Calculated properties

* LiAlO2 [P63mc]: HSE06 hybrid DFT E_form -2.80 eV atom⁻¹; vs experiment: LiAlO2 (P41212): formation enthalpy -1190 kJ/mol, or -3.08 eV/atom (298 K, Kubaschewski's thermochemical tables)
* Sr3ZnCoO6 [R-3c]: r2SCAN meta-GGA (remark: the magnetic order is undecided) net magnetic moment μ 0.09 Bohr magnetons per atom
* SrCoOS [P63mc]: r2SCAN meta-GGA net magnetic moment μ 0.00 Bohr magnetons per atom
* BaAl2 [I41/amd]: DFT (PBE) E_form -0.16 eV atom⁻¹